hexagonal CoNiP (P-62m)
functional: r2SCAN
density ρ: 7.81 g/cm^3
E_compound − E_competing phases: -20 meV per atom
crystal binding energy relative to isolated atoms: 4.76 eV atom⁻¹
electronic DOS g(EF): 0.28 per eV per atom

orthorhombic Cu2SiO3 (Cmc21)
functional: HSE06
calculated Eg (direct): 2.97 eV

Se impurity in Al32Ga14B2N48 strained by −2%
functional: HSE (32% exact exchange) with Kumagai-Oba charge correction
(+/−) CTL depth: 0.436 eV
correlation energy U of the defect center: 0.268 eV
Franck-Condon ionization energy: 1.41 eV

monoclinic TaO(PO4) (tantalum oxyphosphate) (C2/c), interstitial H atom
functional: r²SCAN, against HSE06's band edges
interstitial hydrogen donor depth EC − ED: 0.55 eV
acceptor ionization energy: 5.22 eV
depth of the deepest CTL from the closest band edge: 0.55 eV

orthorhombic Ag2S (silver sulfide) (Cmcm)
functional: HSE06
calculated E_gap: 2.08 eV
measured: Ag2S (P21/c): band gap 1.0 eV (300 K)

orthorhombic InNi2Y3 (Amm2)
functional: r2SCAN
magnetization M: 0.00 μB per atom

K3Cd2F7 (Cmc21)
functional: r²SCAN+rVV10
cell volume per atom: 16.9 Å3/atom

Li2BaI4 (Pnma)
functional: r²SCAN+rVV10
density ρ: 4.63 g/cm^3
E_compound − E_competing phases: 20 meV per atom
crystal binding energy relative to isolated atoms: 3.27 eV atom⁻¹

triclinic UO2(SO4) (uranyl sulfate) (P-1)
functional: r²SCAN+rVV10
density ρ: 4.81 g/cm^3
E_compound − E_competing phases: 80 meV per atom
crystal binding energy relative to isolated atoms: 5.57 eV atom⁻¹
measured: UO2(SO4) (phase not stated): density 5.24 g/cm³

hexagonal germanium selenide
functional: r²SCAN+rVV10
interlayer sliding barrier: 1.43 meV/Å^2

LiPaN2 (Fm-3m), (311) surface, another cut
functional: r²SCAN+rVV10
remark: may be polar
surface energy γ: 0.99 J m-2

orthorhombic ZnAg2Br4 (Fddd)
functional: HSE06
calculated E_gap: 2.96 eV

BaPdSi3 (I4mm)
functional: PBE
cell volume per atom: 20.1 Å3/atom

monoclinic Li3YI6 (lithium yttrium iodide) (C2/m)
functional: r²SCAN+rVV10
calculated Eg (direct): 3.46 eV

NdIrGe3H (Cm)
functional: r2SCAN
remark: 4f moments left out
magnetization M: 0.00 μB per atom

Heusler LaAu2In (Fm-3m), (111) surface
functional: PBE
surface energy γ: 0.81 J m-2

orthorhombic ordered Cs0.5Rb0.5ScO2 (Pmma)
functional: r²SCAN+rVV10
density ρ: 5.08 g/cm^3
E_compound − E_competing phases: 40 meV per atom
crystal binding energy relative to isolated atoms: 5.62 eV atom⁻¹

1T-tin disulfide
functional: optB88-vdW
density ρ: 4.31 g/cm^3
measured: density 4.49 g/cm³

InSbO4 (P-421m)
functional: LAK
calculated Eg,dir − Eg (LAK): 0.00 eV

HfO2: monoclinic HfO2 with 1 F, 1 La and 1 O added, and 1 Hf removed, in charge state −2, structure fdbc9c
functional: our DFT code (PBEsol)
energy relative to the starting structure: 0.72 eV

rhombohedral Bi2Pb7Te10 (R-3m)
functional: r2SCAN
density ρ: 7.71 g/cm^3
E_compound − E_competing phases: 34 meV per atom
crystal binding energy relative to isolated atoms: 2.88 eV atom⁻¹
electronic DOS g(EF): 0.05 per eV per atom

(0001)-oriented trigonal Al2YSi2 surface (P-3m1)
functional: r2SCAN
work function Φ: 4.20 eV

cubic IrLa (Pm-3m)
functional: PBE
calculated E_gap: 0.00 eV

perovskite potassium magnesium fluoride (Pm-3m)
functional: r2SCAN
self-trapped hole (STH) binding energy: 1.34 eV
depth of the hole polaron level: 4.05 eV
hole polaron hopping barrier: 0.08 eV

(101)-oriented tetragonal NiHo2BaO5 surface (P4/mbm), treated as non-magnetic
functional: r2SCAN
surface energy γ: 1.41 J m-2

zinc-doped GaAs containing 50 mol% GaSb, with a dopant concentration of 10^18.17 cm⁻³, after growth in 10^−1 bar of hydrogen at 600 °C and anion share 0.6 followed by annealing at 400 °C
functional: VASP (PBEsol with hybrid band edges)
log₁₀ of the hole density in cm⁻³: 18.17
acceptor ionization energy: 0.0165 eV
decimal logarithm of the compensation charge density in cm⁻³: 13.85
μ − μ_sat: -0.680 eV

LiGdPt2P2 (P-3m1)
functional: r2SCAN
cell volume per atom: 16.3 Å3/atom

ThCr2Si2-type SrCo2Si2 (I4/mmm)
functional: r2SCAN
cell volume per atom: 16.5 Å3/atom

1-micrometre layer of Al3GaAs4 containing 1 × 10¹⁵ dopant atoms per cubic centimetre
functional: band-to-band tunnelling in the simulated diode, from HSE06-matched PBE bands
remark: an upper limit
tunneling current density at breakdown (log10): -20 A/cm²

Cu/Rh(100) system at a growth temperature of 350 K and a deposition flux of 0.1 monolayers/s
functional: PBE
activation energy for terrace diffusion: 0.592 eV
barrier for diffusion down a step: 0.484 eV

(10-2)-oriented monoclinic SnCs2O2 surface (P21/c)
functional: r²SCAN+rVV10
surface energy γ: 0.20 J m-2

rhombohedral InOF (indium oxyfluoride) (R-3m)
functional: r²SCAN+rVV10
cell volume per atom: 11.7 Å3/atom
measured: InOF (Fddd): volume 12.48 Å³/atom (diffraction)